DFT results

We ran MACE-MPA-0 (machine-learned potential) on PbZn4S5 (I-4m2) and found that its c11 is 92.87 GPa, its c12 is 24.70 GPa, its c13 is 50.19 GPa, its c33 is 86.07 GPa and its c44 is -146.8 GPa.

When wurtzite InN (No. 186) is calculated with GGA-PBE (remark: doubtful), the c44 is 46.52 GPa, the Voigt-Reuss-Hill Poisson ratio ν_VRH is 0.314, the Vickers hardness predicted by an empirical model is 7.947 GPa, the polycrystalline longitudinal elastic wave velocity vl is 5.385 km/s, the transverse acoustic velocity vT in polycrystalline form is 2.803 km/s and the Debye temperature ΘD from the average sound velocity is 370.8 K. Measurements on it find a Vickers hardness of 11.2 GPa and a Debye temperature of 660 K (wurtzite, calorimetric, calorimetry). Measurements on InN (P63mc) find a C44 of 55 GPa (film, grazing-incidence inelastic x-ray scattering).

We ran SevenNet-l3i5 (machine-learned potential) on cubic O4 Sn3 Zn1 (No. 221) and found that its cell volume per atom is 15.2 Å³ per atom.

We ran GGA-PBEsol on tetragonal N2 Ta1 Ti1 (No. 123) and found that its cell volume per atom is 10.0 Å³ per atom.

When monoclinic Mo1 Nb3 Si8 (No. 10) is calculated with optB86b-vdW (remark: doubtful: it includes the strain energy of another functional's geometry), the formation energy per atom is -0.45 eV per atom.

When HfTe2 (P-3m1) (at 8 GPa) is calculated with PBE+D3(BJ), the change in cell volume is -13.93 %.

We ran rev-vdW-DF2 on trigonal Se1 Te3 W2 (No. 156) (-2.4% (0001) biaxial strain) and found that its direction-averaged in-plane stress σip (positive for tension) is -4.417 GPa.

We ran PBE+U on orthorhombic Cr1 Ga4 Na1 O8 (No. 53) and found that its cell volume per atom is 10.8 Å³ per atom.

We ran r2SCAN+rVV10 on a 2D form of Bi1 Ge1 Sb1 Te4 (remark: doubtful) and found that its electron affinity χ is 4.32 eV.

When rhombohedral Fe7 Mo4 Ta2 (No. 166) is calculated with GGA-PBE, the unit-cell parameter a is 4.791 Å and the c lattice constant is 26.07 Å.

When orthorhombic Ag1 Te1 Tl1 (No. 62) is calculated with MACE-MPA-0 (machine-learned potential), the cell volume per atom is 29.4 Å³ per atom. Experiment gives it a volume of 27.44 Å³/atom (diffraction).

When a 2D form of Sc2 Se1 Te2 is calculated with GGA-PBEsol (remark: doubtful: the gap is so narrow that the bands may be crossed or inverted), the computed Eg^dir is 0.880 eV.

When corundum-type In2O3 ([1-100]–[0001] shear strain: +3%) is calculated with r²SCAN, the frequency of the lowest Γ-point optical mode (negative values denote imaginary frequencies) is 126.6 cm^-1, the relative permittivity εr (electronic contribution, averaged over directions) is 4.475 and the n_avg (long-wavelength limit, mean over directions) is 2.115. Experimentally, unstrained In2O3 (Ia-3) has an electronic permittivity of 4.5. Experimentally, unstrained In2O3 (cubic, Tl2O3 type, Ia-3) has a refractive index of 2.08 (at 589.3 nm).

When rhombohedral Al3 Co2 Ni2 (No. 166) (+1.2% (0001) biaxial strain) is calculated with GGA-PBEsol, the cell volume per atom is 12.3 Å³ per atom.

We ran PET-OMAD-S (machine-learned potential) on monoclinic Al1 N3 Sc2 (No. 12) and found that its cell volume per atom is 10.3 Å³ per atom.

We ran GGA-PBE on MnFeTe2 (P-3m1) (+1% uniaxial strain along [0001], other dimensions held) and found that its net spin moment is 1.25 μB per atom.

We ran rev-vdW-DF2 on rhombohedral Ga2 Se1 Te2 (No. 166) and found that its frequency of the lowest Γ-point optical mode (negative values denote imaginary frequencies) is -86.58 cm^-1.

We ran LDA+U on rhombohedral Bi2 O6 Pb1 Ti1 (No. 146) (+2% (0001) biaxial strain) and found that its average electron effective mass is 0.71 m_0.

When orthorhombic Hf1 O4 Si1 (No. 26) is calculated with r²SCAN, the computed electronic band gap is 5.28 eV. Experimentally, Hf1 O4 Si1 (amorphous) has a band gap of 6.0 eV.

We ran r2SCAN+rVV10 on WV3SeTe7 (Pm) (+0.5% biaxial strain in the (001) plane) and found that its cell volume per atom is 24.3 Å³ per atom.

We ran HSE06@PBE on GeSiN2O (Cc) (+1.5% biaxial strain in the (010) plane) and found that its computed Eg^dir is 5.153 eV.

We ran GGA-PBE on cubic K2TeCl6 (No. 225) and found that its computed electronic band gap is 2.44 eV.

When MoReS3Se (P3m1) is calculated with GGA-PBE, the electronic DOS in a window of about ±0.2 eV centered on the Fermi energy is 0.561 states/eV per atom, the spin polarization near the Fermi level is 8.60 % and the maximum site-projected spin moment is 0.235 μB.

We ran r²SCAN on tetragonal O3 Pb1 Zr1 (No. 99) (+3.6% biaxial (100) strain at constant perpendicular cell length) and found that its E(ε) − E(0) is 29.57 meV atom⁻¹ and its direction-averaged in-plane stress σip (positive for tension) is 7.825 GPa.